First-principles data

pyrochlore Cd$_{2}$Ru$_{2}$O$_{7}$
functional: DFT (PBE)
remark: doubtful: it includes the strain energy of another functional's geometry
formation energy: -1.00 eV/atom

CrNb$_{3}$N$_{4}$ [R$\bar{3}$m, No. 166]
functional: MACE-MPA-0 (machine-learned potential)
formation energy: -0.81 eV/atom

MnCoPt2 [Pmmm]
functional: r2SCAN meta-GGA
remark: doubtful: it includes the strain energy of another functional's geometry
formation energy: -0.40 eV/atom

MnNiF4 [Cmmm]
functional: DFT (PBEsol)
formation energy: -1.91 eV/atom

D03 Fe$_{3}$Ga [Fm$\bar{3}$m, No. 225]
functional: vdW-DF-C09
remark: doubtful: it includes the strain energy of another functional's geometry
formation energy: -0.07 eV/atom

Fe$_{2}$Ni [Fd$\bar{3}$m, No. 227]
functional: DFT (PBE)
formation energy: 0.17 eV/atom

HfTiSnSiO8 [Pmmm]
functional: MACE-MPA-0 (machine-learned potential)
formation energy: -2.72 eV/atom

HfWZr2Si4 [Pm]
functional: DFT (PBEsol)
formation energy: -0.70 eV/atom

WMo₂ReS₈ [#25]
functional: r2SCAN+D3(BJ)
formation energy: -0.88 eV/atom

EuErLuO$_{4}$ [Pnma, No. 62]
functional: PBE+U
formation energy: -3.80 eV/atom

ordered Sn$_{0.5}$Ge$_{0.5}$S [P2$_{1}$/m, No. 11]
functional: PBE+SOC
remark: doubtful: it includes the strain energy of another functional's geometry
formation energy: -0.37 eV/atom

Hf3TiS5Se3 [P3m1]
functional: PET-OMAD-S (machine-learned potential)
remark: doubtful: it includes the strain energy of another functional's geometry
formation energy: -1.42 eV/atom

Co$_{3}$Au$_{3}$PdZn [P4mm, No. 99]
functional: MACE-MPA-0 (machine-learned potential)
formation energy: 0.10 eV/atom

Mo3ReS4Te4 [Pm]
functional: r2SCAN+D3(BJ)
formation energy: -0.49 eV/atom

ordered In$_{0.6}$Al$_{0.4}$P$_{0.4}$Sb$_{0.6}$ [Imm2, No. 44]
functional: PET-OMAD-S (machine-learned potential)
formation energy: -0.15 eV/atom

La4Pb3 [I-43d]
functional: vdW-DF-cx
remark: doubtful: it includes the strain energy of another functional's geometry
formation energy: -0.62 eV/atom
experimental value: formation enthalpy = -489.1 kJ/mol (300 K, direct isoperibol calorimetry)

ordered Ge$_{0.5}$Si$_{1.5}$C$_{3}$ [Cm, No. 8]
functional: MACE-MPA-0 (machine-learned potential)
remark: doubtful: this method may have relaxed the cell to another structure than the given one
formation energy: 0.45 eV/atom

ZrGeSi$_{4}$N$_{8}$ [R3m, No. 160]
functional: PET-OMAD-S (machine-learned potential)
formation energy: -0.89 eV/atom

Pb2CGe [R3m]
functional: PBE+D3
formation energy: 0.43 eV/atom

CdSnSTe [Amm2, No. 38]
functional: MS2
remark: doubtful: it includes the strain energy of another functional's geometry
formation energy: -0.28 eV/atom

InPS$_{2}$ [P$\bar{6}$m2, No. 187]
functional: PET-MAD-S 1.6 (machine-learned potential)
formation energy: 0.16 eV/atom

CuCoNi$_{2}$ [F$\bar{4}$3m, No. 216]
functional: DFT (PBE)
formation energy: 0.15 eV/atom

Na$_{2}$LiS$_{3}$ [Amm2, No. 38]
functional: DFT (PBE)
remark: doubtful: it includes the strain energy of another functional's geometry
formation energy: -0.84 eV/atom

NbAl$_{5}$ [P6$_{3}$22, No. 182]
functional: DFT (PBEsol)
remark: doubtful: it includes the strain energy of another functional's geometry
formation energy: -0.21 eV/atom